| compound | space group | theory | V/N [Å^3/atom] | experiment |
|---|---|---|---|---|
| Bi2HgSe2Cl4 | No. 12 | PBEsol | 26.4 | - |
| β-lithium sulphate | - | r2SCAN+rVV10 | 11.4 | volume 11.70 Å³/atom (diffraction) |
| rock-salt mercury(II) oxide | - | optB86b-vdW | 14.5 | HgO (Imm2): volume 16.13 Å³/atom (diffraction) |
| Li4O | R-3m | r²SCAN | 12.0 | - |
| Ca3Cu2Al7 | No. 166 | r²SCAN | 19.1 | - |
| LiCaLaIr3 | R3m | r²SCAN | 18.3 | - |
| Hf3Zr3TcSb2 | P-62m | PBEsol | 20.9 | - |
| CaLaH5 | No. 160 | PBEsol | 11.7 | - |
| V2WRu2Si | P-3m1 | r²SCAN | 13.3 | - |
| Zn4Se2I3Br | Pmm2 | HSE06+D3 | 28.4 | - |
| Rb3TlCl4 | No. 166 | r2SCAN+rVV10 | 34.3 | - |
| lanthanum arsenide | No. 221 | r2SCAN+rVV10 | 25.9 | LaAs (Fm-3m): volume 28.72 Å³/atom (diffraction) |
| Mg2VN3 | No. 12 | r²SCAN | 9.4 | - |
| NaBiTe2O8 | No. 5 | PBEsol | 13.4 | - |
| ordered Hg0.5Zn0.5Cl2 | No. 82 | r2SCAN+D4 | 26.9 | - |
| Na3VSe4 | No. 217 | r²SCAN | 24.7 | - |